intermetallic Sr2Au5Sn3 [Ibam]; r2SCAN; states at the Fermi level per eV per atom of its element (Sr 4d): 0.42; states at the Fermi level per eV per atom of its element (Au 5d): 0.092; states at the Fermi level per eV per atom of its element (Sn 5s): 0.055; states at the Fermi level per eV per atom of its element (Sn 5p): 0.52
intermetallic LaZn2In2 [I4/mmm]; r2SCAN; electrons per atom (filled shells, La 5d): 2.4; band centre from the Fermi level (filled shells, La 5d): -1.96 eV; electrons per atom (filled shells, La 4f): 0.1; band centre from the Fermi level (filled shells, La 4f): -1.42 eV; electrons per atom (filled shells, Zn 3d): 9.9; band centre from the Fermi level (filled shells, Zn 3d): -7.54 eV
rutile FeF2 [P42/mnm]; r2SCAN+U; elastic constant (C11): 124 GPa; elastic constant (C12): 97.1 GPa; elastic constant (C13): 91.0 GPa; elastic constant (C33): 176 GPa; elastic constant (C44): 34.4 GPa; elastic constant (C66): 82.1 GPa; vs observed: C11 121.1 GPa (298 K), C12 98.7 GPa (at 1.5 K), C13 93 GPa (at 1.5 K), C33 173.2 GPa (298 K)
TbPtSi [Pnma]; r2SCAN (remark: metallic, and in good metals electrons carry most of the heat); bulk over shear modulus: 2.07; longitudinal sound speed: 4.50 km/s; transverse sound speed: 2.44 km/s; mean sound speed: 2.72 km/s; Debye temperature: 305 K; minimum lattice thermal conductivity: 0.74 W/(m K)
intermetallic YAgGa2 [Pnma]; r2SCAN; states at the Fermi level: 0.092 per eV per atom
HgGeTeO6 [P312]; r2SCAN; r2SCAN gap without the coupling: 1.31 eV
scandium iridium silver carbide (Sc2IrAgC) [P4/mmm]; r2SCAN; unscreened plasma energy of free electrons: 3.38 eV; least unscreened plasma energy over polarisations: 3.29 eV; lowest plasmon: 13.50 eV; sunlight absorbed by an opaque piece: 49 %; daylight through a 10 nm film: 31 %; width of hyperbolic range: 0.00 eV
calcium scandium zirconium nitride (CaSc2Zr3N6) [C2/m]; r2SCAN; bulk modulus: 214 GPa